DFT results

PET-OMAD-S (machine-learned potential) gives ordered In₀.₅Ga₀.₂₅Al₀.₂₅P in P3m1 a cell volume per atom of 23 A^3/atom. DFT-r2SCAN gives ordered In₀.₂₅Al₀.₅Ga₀.₂₅As₀.₅Sb₀.₅ in Pm (-1.5% (010) biaxial strain) a cell volume per atom of 27 A^3/atom. DFT-r2SCAN predicts that TaLi₃SSe₃ in R3m has a cell volume per atom of 30 A^3/atom. Experiment gives unstrained ZnS (8-layer polytype, P63mc) a volume of 19.71 Å³/atom (diffraction). HISS predicts that 8H-ZnS (-1.2% (101̄0) biaxial strain) has a cell volume per atom of 19 A^3/atom. DFT-r2SCAN gives Ca4PNBr2 in P2/m a cell volume per atom of 24 A^3/atom. DFT-r2SCAN predicts that SnSi₂Ge₃ in P3m1 has a cell volume per atom of 24 A^3/atom. r2SCAN+D3(BJ) predicts that PH₂F₃ in Cmcm (at 2 GPa) (remark: doubtful: it relaxed to a cell whose proportions differ from the given one's by over 8%) has a cell volume per atom of 10 A^3/atom. DFT-r2SCAN gives GaCdSbTe in Cm a cell volume per atom of 32 A^3/atom.